Simulation summary

Crystal & Space group & Case & Functional & Remark & Theoretical band gap [eV] & observed \\
\hline
MgPd$_{2}$Sc$_{3}$ & - & (110)-oriented film, about 12 Å thick & GAM & - & 0.00 & - \\
gallium tantalate(100) surface & I4$_{1}$md & 9.8 Å film & HSE06 & - & 3.45 & bulk GaTaO4 (P2/c): band gap = 4.61 eV (powder, diffuse reflectance) \\
Ca$_{4}$Mg(110) surface & P$\bar{4}$2$_{1}$c & 14.9 Å film & HSE06 & - & 0.00 & - \\
ordered PtSe$_{0.75}$S$_{0.25}$ & P$\bar{1}$ & - & GGA-PBEsol & doubtful: the gap is so narrow that the bands may be crossed or inverted & 0.12 & - \\
O$_{6}$V$_{2}$W(100) surface & P4$_{2}$/mnm & 9.3 Å film & GGA-PBEsol & - & 0.00 & - \\
tantalum diselenide & R$\bar{3}$m & two-dimensional (2D) nanosheet, 4 layers & LDA+SOC & - & 0.00 & bulk TaSe2 (P63/mmc): band gap = 0 eV (a metal, no gap) \\
LiMgCl2Br & P21/m & (010) surface, 5.6 Å film & HSE06 & - & 5.73 & - \\
Hf$_{2}$N$_{3}$Sc & P$\bar{3}$m1 & - & rev-vdW-DF2 & - & 0.00 & - \\
Cs$_{2}$HgK$_{2}$Sb$_{2}$(11$\bar{2}$0) surface & R$\bar{3}$m & 9.1 Å film & HSE06 & - & 0.93 & - \\
1T-tantalum ditelluride & P$\bar{3}$m1 & two-dimensional (2D) nanosheet, 1 layer & LDA (VWN) & - & 0.00 & bulk TaTe2 (C2/m): band gap = 0 eV (metallic, no gap) \\
osmium disilicide(001) surface & Cmce & 10.3 Å film & r²SCAN & - & 0.00 & bulk OsSi2 (Cmce): band gap = 1.4 eV (approximate, from intrinsic conduction, high-temperature resistivity) \\
Pt2CuIn & I4/mmm & (100) surface, 8.1 Å film & HSE06 & - & 0.00 & - \\
HOSY(010) surface & P2$_{1}$/m & 5.8 Å film & HSE06 & - & 3.64 & - \\
LiN$_{2}$U(001) surface & I4$_{1}$/amd & 11.0 Å film & HSE06 & doubtful & 1.59 & - \\
IrNi$_{5}$Zn$_{6}$(010) surface & Cmmm & 6.1 Å film & HSE12s & - & 0.00 & - \\
CuRu$_{2}$Sc$_{8}$Zn & I4/mmm & - & r²SCAN & - & 0.00 & - \\
Au$_{2}$BaInSn & I$\bar{4}$m2 & - & GGA-PBEsol & - & 0.00 & - \\
OSbSe & C2 & - & GGA-PBEsol & - & 0.50 & - \\
La5Sn2Ge & Pbam & (010) surface, 19.0 Å film & r²SCAN & - & 0.00 & - \\
AuBa$_{2}$P(110) surface & Fm$\bar{3}$m & 16.5 Å film & HSE03 & - & 0.82 & - \\
BaCaLa(100) surface & P4/nmm & 3.9 Å film & HSE06 & - & 0.00 & - \\
RbLi2F3 & I4/mmm & (100) surface, 7.7 Å film & optPBE-vdW & - & 5.34 & - \\
FSeZn & C2 & - & r2SCAN+D3(BJ)-ATM & - & 2.09 & - \\
Al$_{6}$P$_{5}$Sb(100) surface & C2 & 5.9 Å film & r²SCAN & - & 0.40 & - \\
AsGaMg(001) surface & C2 & 7.5 Å film & HISS+SOC & - & 0.00 & - \\
Al$_{2}$Co$_{3}$Ti$_{2}$(11$\bar{2}$0) surface & R3m & 5.5 Å film & GGA-PBEsol & - & 0.00 & - \\
InRhU(10$\bar{1}$0) surface & P$\bar{6}$2m & 12.3 Å film & GGA-PBEsol & - & 0.00 & - \\
Fe$_{4}$Hf$_{5}$Nb(110) surface & P4/mmm & 6.6 Å film & HSE06 & - & 0.00 & - \\
ordered TiIn$_{0.5}$Al$_{0.5}$(110) surface & P4/mmm & 4.1 Å film & WC & - & 0.00 & - \\
Ti2Ge & I4/mmm & (001) surface, 7.1 Å film & HISS & - & 0.00 & - \\
Zr5Ga3 & - & (101) film, about 7 Å thick, with Al for the outermost Ga & HSE06 & - & 0.00 & - \\
ordered ZnSe$_{0.5}$Te$_{0.5}$(010) surface & Cm & 10.4 Å film & HSE06 & - & 2.62 & bulk ZnSe0.5Te0.5 (alloy, F-43m): band gap = 2.3 eV \\